{"formula": "cubic Ba₂InPO₆", "sg": "Fm3̄m, #225", "case": "ε_biax = +0.75% in the (001) plane", "xc": "HSE06", "calculated smallest direct gap [eV]": 2.192, "energy relative to the unstrained cell [meV/atom]": 1.176, "mean in-plane stress, positive in tension [GPa]": 2.025}
{"formula": "B-V₂O₅", "sg": "C2/c, #15", "case": "ε_biax = +4.5% in the (010) plane", "lab value": "unstrained V2O5 (Pmmn): smallest direct gap = 2.3 eV (powder, diffuse reflectance)", "xc": "HSE06", "calculated smallest direct gap [eV]": 2.856}